| compound | symmetry | system | theory | remark | result | experiment |
|---|---|---|---|---|---|---|
| alpha-tetrafluoromethane | - | - | r2SCAN+D3(BJ) | - | mean atomic volume 12.6 Å^3/atom | volume 13.32 Å³/atom (diffraction) |
| cubic Mn2CuIn | #216 | - | PBEsol | - | DOS within ~0.2 eV of EF 0.597 states/eV per atom; ⟨vF⟩ 2.912 10⁵ m/s; spin polarisation of the electronic states near the Fermi level -19.68 %; largest local magnetic moment (spin contribution) 3.237 Bohr magnetons | - |
| C3H5NTe2 | P-1 | - | LDA | doubtful | reciprocal of the direction-averaged inverse hole effective mass 1.217 m₀ | - |
| rhombohedral Li3VSSe3 | #160 | - | r2SCAN | - | Hill shear modulus 5.31 GPa; isotropic Young's modulus in the Voigt–Reuss–Hill (VRH) scheme 13.72 GPa; single-crystal elastic constant C11 17.08 GPa; single-crystal elastic constant C12 5.49 GPa; single-crystal elastic constant C13 9.52 GPa | - |
| Rb2CaF2I2 | I4/mmm | - | PBEsol+D3 | - | mean atomic volume 27.6 Å^3/atom | - |
| Fe2CoNi5 | Pmmm | +1.2% uniaxial strain along [001] | PET-OMat-S (machine-learned potential) | - | mean atomic volume 11.0 Å^3/atom | - |
| orthorhombic Pb2SnS3 | #38 | uniaxially strained by -0.5% along [001] | optPBE-vdW | - | calculated minimum vertical band gap 0.790 eV | - |
| orthorhombic barium magnesium fluoride (BaMgF4) | #63 | uniaxially strained by +1% along [010] | HSE06 | - | calculated VBM–CBM gap 9.16 eV | unstrained BaMgF4 (Cmc21): optical gap 9.5 eV (absorption onset from transmission and excitation spectra) |
| orthorhombic V3Fe4Ga | #47 | - | r2SCAN | doubtful | mean atomic volume 12.6 Å^3/atom | - |
| AgH2OCl | Pmma | +1% biaxial strain in the (001) plane | r2SCAN | - | electron effective mass m* 0.38 m₀ | - |
| gamma''-NbNi3 | #139 | uniaxially strained by +1% along [001] | mTASK | - | DOS within ~0.2 eV of EF 0.363 states/eV per atom; ⟨vF⟩ 4.559 10⁵ m/s | - |
| trigonal Ca2HgO3 | #164 | - | mBEEF | - | mean atomic volume 14.4 Å^3/atom | - |
| orthorhombic Nb3V | #63 | - | BEEF-vdW | - | DOS within ~0.2 eV of EF 1.579 states/eV per atom | - |
| Nb8AlCo3Mo4 | Pm-3m | - | MACE-MPA-0 (machine-learned potential) | - | incompressibility 205 GPa | - |
| monoclinic Pd5Cu3 | #12 | - | MACE-MPA-0 (machine-learned potential) | doubtful | mean atomic volume 14.5 Å^3/atom | - |
| monoclinic La4Ru4AlGa | #5 | - | HSE06 | - | mean atomic volume 22.0 Å^3/atom | - |
| monoclinic Mg3Hg2ZnTe6 | #8 | - | MACE-MPA-0 (machine-learned potential) | - | mean atomic volume 34.7 Å^3/atom | - |
| orthorhombic lithium hydrogen sulfide (LiHS) | #26 | - | HSE06 | - | electron effective mass m* 0.49 m₀ | - |
| hexagonal Co2Al | #194 | - | BEEF-vdW | - | net magnetic moment μ 0.64 μB per atom | - |
| tetragonal Ir5Ag | #123 | - | PBEsol | - | mean atomic volume 14.5 Å^3/atom | - |
| rhombohedral Ge3Bi2Se6 | #160 | at a pressure of 2 GPa | r2SCAN+rVV10 | - | DOS within ~0.4 eV of EF 0.183 states/eV per atom | - |
| monoclinic MgV2O2F8 | #12 | ε_biax = +1% in the (001) plane | CAM-B3LYP | - | calculated VBM–CBM gap 8.86 eV | - |
| cubic Rh3Ga | #225 | - | r2SCAN+SOC | - | DOS within ~0.2 eV of EF 0.822 states/eV per atom; largest local magnetic moment (spin contribution) 0.838 Bohr magnetons; maximum magnitude of the site-projected orbital moment 0.107 Bohr magnetons | - |
| tetragonal Ba2AlO4 | #139 | - | PBEsol | - | frequency of the lowest Γ-point optical mode (negative values denote imaginary frequencies) 96.48 cm-1 | - |